With PET-OMat-S (machine-learned potential), we obtain for TaNi$_3$GeSi$_3$ (space group Pm) an average volume per atom of 13.6 A^3/atom.
Calculations on NaTl-type lithium aluminide (+2% [001] uniaxial strain) with PET-OMAD-S (machine-learned potential) yield a lowest optical-branch frequency at the BZ center (negative for an imaginary mode) of 258.3 1/cm.
Calculations on TiRuO4 (space group P-421m) (+1% biaxial strain in the (100) plane, other dimensions held) with MACE-MPA-0 (machine-learned potential) yield an E(ε) − E(0) of 2.931 meV per atom and a direction-averaged in-plane stress σ$_{ip}$ (positive for tension) of 4.199 GPa.
With MACE-MPA-0 (machine-learned potential), we obtain for Ti$_2$CuAl (space group Cmmm) (pressure: 4 GPa) an average volume per atom of 14.8 A^3/atom.
With MACE-MPA-0 (machine-learned potential), we obtain for silicon dioxide (space group Ima2) (+0.75% equibiaxial strain in (100)) an average volume per atom of 18.7 A^3/atom. Measurements on unstrained SiO2 (P3121) find a volume of 12.58 Å³/atom (diffraction).
Calculations on Ca4GeBr4 (space group P-43m) with PET-OMat-S (machine-learned potential) yield a bulk modulus K of 26 GPa.
With PBE, we obtain for π-Mg$_3$FeAl$_9$Si$_5$ a magnetization M of 0.00 Bohr magnetons per atom.
Calculations on GaVGe2 (space group R3m) (at 1 GPa) with PBE+D3(BJ) yield a unit cell dimension a of 2.802 angstrom, a cell length c of 28.43 angstrom, a ρ$_{calc}$ of 6.855 g cm⁻³, a ⟨d$_{NN}$⟩ of 2.695 angstrom, a shortest Ge–neighbor distance in the first coordination shell of 2.665 angstrom and a longest Ge–neighbour distance in the first coordination sphere of 3.214 angstrom.
With PBEsol, we obtain for GaScN2 (space group P3m1) (on the lattice of GaAlN2) a ⟨d$_{NN}$⟩ of 1.888 angstrom and a mean distance between the scandium site and the 4 closest atoms of 1.962 angstrom.
With SevenNet-0 (machine-learned potential), we obtain for IrNiSi$_2$ (space group Pmn2$_1$) (remark: doubtful: it relaxed to a cell whose proportions differ from the given one's by over 8%) a G$_{VRH}$ of 44.10 GPa, a Hill Young's modulus E$_H$ of 121.7 GPa, a VRH Poisson's ratio of 0.380, a longitudinal wave speed c$_L$ in a polycrystal of 4.886 km s⁻¹, a polycrystalline shear wave velocity of 2.153 km s⁻¹ and an elastic Debye temperature θ$_D$ of 304.6 K.
Calculations on MoPtS$_4$ (space group P$\bar{3}$m1) (-1% [0001] uniaxial strain) with PBE+D3(BJ) yield an average volume per atom of 17.4 A^3/atom.
Calculations on Sr$_2$AlBiO$_6$ (space group Fm$\bar{3}$m) (pressure: 6 GPa) with r2SCAN+D3(BJ) (remark: doubtful) yield a hole effective mass (harmonic mean over directions) of 0.973 m_0.
Calculations on ordered Cs$_{0.5}$Na$_{0.5}$F (space group P4/mmm) with PET-MAD-S 1.6 (machine-learned potential) yield an E$_{form}$ of -2.64 eV atom⁻¹.
With Stillinger-Weber (force field), we obtain for Cd$_2$Hg$_2$S$_3$Se (space group P3m1) (-1% equibiaxial strain in (10$\bar{1}$0)) (remark: without LO-TO splitting) a top zone-centre optical mode of 372 1/cm.
Calculations on Pb$_2$LaTaO$_6$ (space group C2/m) with LDA (remark: doubtful) yield a hole effective mass (harmonic mean over directions) of 0.888 m_0.
Calculations on In$_3$AlN$_2$As$_2$ (space group C2) with LDA yield a DOS near E$_F$ (about ±0.2 eV) of 0.037 states/eV per atom.